MACE-MPA-0 (machine-learned potential) run on CdZn3Te2Se2 (#38) finished: cell volume per atom = 28.3 A^3/atom
DFT-PBEsol run on TiHfCAs (#186), lattice parameters set to TiNbCAs values finished: phonon contribution to the basal-plane electrical resistivity at 300 K = 41.93 μΩ-cm, 300 K lattice-scattering resistivity along c = 33.52 μΩ-cm, electron-phonon coupling constant λ = 0.753, mean free path of electrons at 300 K = 3.357 nm
PET-OMat-S (machine-learned potential) run on Mg2CuGaSe4 (#121) finished: elastic modulus C44 = 27.50 GPa, Hill-averaged Poisson ratio = 0.319, isotropic aggregate VP = 4.375 km/s, shear sound speed (polycrystalline) = 2.256 km/s, elastic Debye temperature θD = 258.2 K
DFT-HSE06 run on NiPdZn2As2 (P-4m2), +1.5% uniaxial strain along [100] finished: cell volume per atom = 16.2 A^3/atom
DFT-HSE06 run on La3P2Te (#71) finished: near-Fermi-level density of states (DOS, window half-width ≈ 0.2 eV) = 0.267 states/eV per atom, G_VRH = 42.60 GPa, Young's modulus (Voigt–Reuss–Hill average) = 106.5 GPa, Hill-averaged Poisson ratio = 0.250, isotropic aggregate VP = 4.740 km/s, shear sound speed (polycrystalline) = 2.736 km/s
DFT-r2SCAN run on Sr3Ca5N4F4 (#8) (remark: doubtful) finished: hole conductivity effective mass (directional harmonic mean) = 2.415 m_e
DFT (LDA) run on BaLaMg2 (#123) (remark: without LO-TO splitting) finished: highest-frequency Γ mode without LO–TO splitting = 192 cm^-1
DFT-PBEsol run on CuCd2GaSe4 (#121) (remark: without LO-TO splitting) finished: highest-frequency Γ mode without LO–TO splitting = 228 cm^-1
DFT-r2SCAN run on MnP-type PtGe, biaxially strained by -1.5% in the (100) plane finished: maximum first-shell Ge–neighbour separation r_max = 2.681 Å, lattice strain Δd/d0 of the (100) planes = 1.734 %
PET-OMAD-S (machine-learned potential) run on SrSn2Se3 (#164) finished: cell volume per atom = 27.8 A^3/atom
DFT-PBEsol run on Sr2Ca2SbBiO (#107), -1% [001] uniaxial strain finished: lowest Γ-point phonon frequency excluding acoustic modes (imaginary reported as negative) = 63.68 cm^-1
DFT-r2SCAN run on Li2O (Pnma), -2.4% biaxial strain in the (001) plane finished: cell volume per atom = 7.3 A^3/atom [measured: unstrained Li2O (Fm-3m): volume = 8.23 Å³/atom (diffraction)]
DFT-PBEsol run on HfTi2SSe5 (P3m1) (remark: doubtful: it includes the strain energy of another functional's geometry) finished: formation energy per atom = -1.24 eV atom⁻¹
rev-vdW-DF2 run on ordered ZnS0.8Te0.2 (#119) (remark: without LO-TO splitting) finished: highest-frequency Γ mode without LO–TO splitting = 318 cm^-1
GFN1-xTB (tight binding) run on Sn2Ge5C (#35), biaxially strained by +1.6% in the (100) plane (remark: without LO-TO splitting) finished: highest-frequency Γ mode without LO–TO splitting = 449 cm^-1
DFT-PBEsol run on CsK3Au2BiSb (Pm) (remark: doubtful) finished: hole conductivity effective mass (directional harmonic mean) = 1.717 m_e